According to LDA, Cd$_3$Se$_2$Te (No. 44) has a formation energy of -0.47 eV/atom.
In the lab, ZrSi (Pnma) shows a formation enthalpy of -37 kcal/mol (FeB type, 298 K). At the PET-OMAD-S (machine-learned potential) level, alpha-ZrSi shows a formation energy of -1.03 eV/atom.
Experiment gives SiO2 (P3221) a volume of 12.55 Å³/atom (diffraction). According to PBEsol+D3(BJ), SiO2 (Ama2) has a volume of 14.6 Å³/atom.
At the optB88-vdW level, Fe$_5$Ni$_3$ (No. 65) ((100) in-plane biaxial strain of -2.4%) shows a density of states within about 0.2 eV of the Fermi level of 1.098 states/eV per atom, a spin polarisation near the Fermi level of 29.14 % and a largest spin moment on one atom of 1.995 μB.
At the rSCAN level, WMo3C4 (Pmm2) shows a density of states within about 0.2 eV of the Fermi level of 0.191 states/eV per atom.
According to PW91, a free-standing 2D crystal of Cu$_2$WS$_2$Se$_2$ (isotropic in-plane strain of +1.6%) has a calculated band gap of 1.43 eV.
According to PBEsol, Si$_{11}$GeN$_{16}$ (No. 1) (uniaxially strained by -1% along [001]) has a volume of 10.6 Å³/atom.
According to PBE, Na$_2$HfMoO$_6$ (No. 146) has a volume of 12.3 Å³/atom.